Calculated properties

1. Mg4SnGeSi2O12 (P1), (100) plane strained biaxially by +2%, remaining dimensions unchanged: SevenNet-l3i5 (machine-learned potential) E(ε) − E(0) 5.508 meV/atom, avg. in-plane stress (+ = tension) 3.312 GPa
2. PbSiGe2 (P3m1), (0001) plane strained biaxially by +1.6%, remaining dimensions unchanged: GGA-PBE electronic density of states near the Fermi level (within about 0.4 eV) 0.176 states/eV per atom, E(ε) − E(0) 4.694 meV/atom, avg. in-plane stress (+ = tension) 1.728 GPa
3. PtPd2 (Fmmm): GGA-PBEsol (remark: doubtful) electronic density of states near the Fermi level (within about 0.4 eV) 1.559 states/eV per atom
4. Sc3GaO6 (R3), on the lattice of In3GaO6: revTPSS computed electronic band gap 4.17 eV
5. TiMoCo4 (F-43m): GGA-PBEsol average volume per atom 11.6 Å3/atom
6. Cu2AlGaO4 (Imm2), (001) plane strained biaxially by +1%, remaining dimensions unchanged: r2SCAN meta-GGA E(ε) − E(0) 3.024 meV/atom, avg. in-plane stress (+ = tension) 4.917 GPa
7. A15 trimolybdenum silicide, +1.5% [110]/[001] shear strain: GGA-PBEsol E(ε) − E(0) 1.229 meV/atom, τ 1.809 GPa
8. silver monochloride (P63mc): GGA-PBEsol average volume per atom 25.5 Å3/atom; vs lab value: AgCl (Fm-3m): volume 21.33 Å³/atom (diffraction)
9. BaSrZrSnO6 (F-43m): GGA-PBE average volume per atom 14.4 Å3/atom
10. MgSc2V2Cd (Cmmm), +2.4% biaxial strain in the (001) plane: GGA-PBEsol a-axis lattice constant 3.881 Å, cell parameter along the b axis 14.33 Å, cell length c 4.088 Å, ρ_calc 4.798 g/cm3, average nearest-neighbor distance 2.741 Å, shortest V–X distance (X in the first shell) 2.569 Å
11. chromic anhydride (Ama2), -2.4% biaxial strain parallel to (001): PBE+D3(BJ) E(ε) − E(0) 3.864 meV/atom, avg. in-plane stress (+ = tension) -1.574 GPa
12. WMo (Cmmm), +2% biaxial strain parallel to (001): DFT-LDA E(ε) − E(0) 17.62 meV/atom, avg. in-plane stress (+ = tension) 9.282 GPa